Crystal & Space group & Case & lab value & Theory & Remark & Result \\
\hline
AgIn2SbTe2 & Cmc21 & F on Te's site, in the growth that favours it most & - & r2SCAN+rVV10 with HSE06 band edges & - & defect formation energy ΔHD,q (q = +1, EF = EV) 1.64 eV; defect formation energy ΔHD,q (q = 0, EF = EV) 1.28 eV; defect formation energy ΔHD,q (q = -1, EF = EV) 1.35 eV; defect formation energy ΔHD,q (q = -2, EF = EV) 2.12 eV; defect formation energy ΔHD,q (q = -3, EF = EV) 3.07 eV \\
ordered ferroelectric HfZrO4 & - & In diffusing interstitially, charge state +3 & - & RPA+ on r2SCAN's orbitals & r2SCAN's barrier changed by +0.40 eV from the smaller supercell to the larger, so it may not be converged in the cell's size; this method missed its lab check & diffusion barrier along [1 0 0] 2.20 eV \\
Li4Ca2MgSi2N6 & C2/m & (001) surface, ending in Li2Si over N, from the bulk band edges & - & r²SCAN & - & ionization potential 3.61 eV \\
Cd2BeO3 (110) & Cmc2_1 & outermost layer O, subsurface CdBeO & - & r²SCAN & - & theoretical surface gap 1.18 eV \\
SrVOSe2 & C2/m & (100) surface, ending in half a plane of Se over O & - & r²SCAN & - & E_vac − EF 4.53 eV \\
Sr5Ta5O17 & Pnnm & (110) surface, ending in O over O, O (out of SrO), O, Ta2O2 and 2 Sr & - & r²SCAN & - & E_vac − EF 3.01 eV \\
GaAs & - & vacancy-assisted diffusion of substitutional Ge on Ga sites, charge state -2 & - & r²SCAN & this method missed its lab check & Em (3D) 2.24 eV \\
zircon-type YAsO4 & I41/amd & (101) surface, ending in Y over 2 O & - & r²SCAN & - & outward displacement of the outermost Y atoms relative to the slab centre -0.33 Å \\
BiFeOTe2 (001) & P1 & outermost layer Te, subsurface Bi & - & r²SCAN & - & E_vac − EF 4.55 eV \\
Na2Mg2FeH8 (110) & Pbam & outermost layer H, subsurface 2 Na, from the bulk band edges & - & HSE & - & electron affinity 0.46 eV \\
LaMnSiN (001) & P4/nmm & outermost layer N, subsurface La & - & r²SCAN & - & surface energy γ 1.04 J/m2 \\
hexagonal InGaO3 & - & Cl substituting for O, site 4f at 1/3 2/3 0.09 & - & r2SCAN with HSE06 band edges & - & (+/0) CTL above the VBM 3.25 eV; (+/0) CTL below the CBM 0.02 eV \\
LaSe2 & P2_1/c & P substituting for Se, site 4e at 0.5 0.68 0.38, in the growth that favours it most & - & r2SCAN+rVV10 with HSE06 band edges & - & defect formation energy ΔHD,q (q = +1, EF = EV) 1.37 eV; defect formation energy ΔHD,q (q = 0, EF = EV) 0.59 eV; defect formation energy ΔHD,q (q = -1, EF = EV) 0.59 eV \\
Ba5LaS6 (10-1) & C2/m & outermost layer S, subsurface Ba5LaS4 & - & r2SCAN+rVV10 & - & E_vac − EF 1.73 eV \\
CuAl(S0.75Se0.25)2 & I-42d & random alloy & - & HSE & - & theoretical SOC-corrected band gap 2.89 eV; theoretical bowing parameter b of the energy gap 0.23 eV \\
DyAl3Cl12 & P3112 & (10-12) surface, ending in Cl over Cl and 2 Cl, from the bulk band edges & - & r2SCAN+rVV10 & 4f levels left out & electron affinity 3.52 eV \\
MgHfO3 (0001) & R-3 & outermost layer Mg, subsurface 3 O & - & r²SCAN & - & surface energy γ 1.07 J/m2 \\
Ba(OH)I & Pnma & K on Ba's site & - & r2SCAN+rVV10 with HSE06 band edges & further charges may be stable & PL band width W(300 K) for electron capture by the 0 state 0.73 eV \\
SbP5O14 & Pnma & Sn substituting for Sb & - & r2SCAN with HSE06 band edges & - & zero-phonon energy for electron capture at a centre of charge 0 3.55 eV; dFC (electron capture, initial charge state 0) 1.43 eV; mean phonon energy Eph for capture of an electron by the 0 charge state 76 meV; classical electron capture barrier ΔEb (initial charge 0) 0.79 eV; emission maximum assuming radiative electron capture by a center of charge 0 2.12 eV; PL band width W(300 K) for electron capture by the 0 state 0.82 eV \\
tetragonal SrHfO3 & I4/mcm & - & SrHfO3 (Pnma): formation enthalpy -1784 kJ/mol (298 K, Kubaschewski's thermochemical tables) & r²SCAN & - & enthalpy of formation -3.65 eV/atom \\
PbTiO3 (010) & P2/c & outermost layer Pb, subsurface 2 O and Ti, from the bulk band edges & - & r²SCAN & - & electron affinity 2.13 eV \\
Ag2GeTe2S & Cmc2_1 & S on the Ge site & - & r2SCAN+rVV10 with HSE06 band edges & further charges may be stable & number of unpaired electrons in the -1 charge state 1; number of unpaired electrons in the -2 charge state 0.00 \\
cubic Mg2Si (331) & - & outermost layer Mg, subsurface Si & - & r²SCAN & - & directionally averaged tensile surface stress 0.4 N/m \\
defect chalcopyrite HgAl2Se4 & - & Hg vacancy & - & r2SCAN with HSE06 band edges & further charges may be stable & number of unpaired electrons in the +2 charge state 0.00; number of unpaired electrons in the -1 charge state 1; number of unpaired electrons in the -2 charge state 0.00 \\